Simulation summary

G₀W₀@r2SCAN gives Bi2 S2 Se1 in #166 a computed band gap by G0W0 of 1.35 eV.

G₀W₀@r2SCAN gives Dy3GaO6 in Cmc21 (remark: 4f levels left out) a computed band gap by G0W0 of 5.97 eV.

G₀W₀@r2SCAN predicts that calcium-ferrite-type CaGa₂O₄ has a computed band gap by G0W0 of 5.79 eV.

G₀W₀@r2SCAN predicts that c-BP has a computed band gap by G0W0 of 2.15 eV. Experiment gives it a band gap of 2.0 eV (zinc blende).

G₀W₀@r2SCAN predicts that Al2 O4 Sr1 in #4 has a computed band gap by G0W0 of 7.40 eV. When Al2 O4 Sr1 (P21) is measured, the band gap is 6.5 eV.

G₀W₀@r2SCAN predicts that ordered ZrSe₁.₅S₁.₅ in #6 has a computed band gap by G0W0 of 1.58 eV.

G₀W₀@r2SCAN predicts that B2 Ba2 Cl1 Ho1 O6 in #11 (remark: 4f levels left out) has a computed band gap by G0W0 of 6.85 eV.

G₀W₀@r2SCAN predicts that perovskite BiInO₃ in #33 has a computed band gap by G0W0 of 4.39 eV.

G₀W₀@r2SCAN predicts that Ga4 Ge1 Sb2 Te1 in #121 has a computed band gap by G0W0 of 0.91 eV.

G₀W₀@r2SCAN predicts that Ba1 Bi1 Cl1 O2 in #63 has a computed band gap by G0W0 of 5.04 eV. Measurements on Ba1 Bi1 Cl1 O2 (Cmcm) find a band gap of 3.71 eV (powder, UV-vis diffuse reflectance).

G₀W₀@r2SCAN gives Bi1 K3 O4 in #2 a computed band gap by G0W0 of 3.75 eV.

G₀W₀@r2SCAN predicts that Br2 I1 Pb1 in #12 has a computed band gap by G0W0 of 3.32 eV.

G₀W₀@r2SCAN predicts that Cl1 F2 Ho1 in #136 (remark: 4f levels left out) has a computed band gap by G0W0 of 9.25 eV.

G₀W₀@r2SCAN gives ZrMo2O8 in C2/c a computed band gap by G0W0 of 4.79 eV.

G₀W₀@r2SCAN gives Ba2S3 in I41md a computed band gap by G0W0 of 3.37 eV.

G₀W₀@r2SCAN gives Al2Te4O11 in P21/c a computed band gap by G0W0 of 4.77 eV.

G₀W₀@r2SCAN gives Al4 Cd1 S1 Sb4 in #82 a computed band gap by G0W0 of 1.82 eV.

G₀W₀@r2SCAN gives As1 In3 Te3 in #8 a computed band gap by G0W0 of 0.45 eV.

G₀W₀@r2SCAN predicts that Ga2 Ge1 Mg1 N4 in #31 has a computed band gap by G0W0 of 4.01 eV.

G₀W₀@r2SCAN gives ordered AlSb₀.₅As₀.₅ in #122 a computed band gap by G0W0 of 2.12 eV.

G₀W₀@r2SCAN predicts that beta-Er₂Si₂O₇ (remark: 4f levels left out) has a computed band gap by G0W0 of 7.71 eV.

G₀W₀@r2SCAN gives Sc2TeS2 in Immm a computed band gap by G0W0 of 2.01 eV.

G₀W₀@r2SCAN predicts that O13 Ra3 V4 in #15 has a computed band gap by G0W0 of 5.51 eV.

G₀W₀@r2SCAN gives O4 Pb1 Zr1 in #13 a computed band gap by G0W0 of 3.39 eV.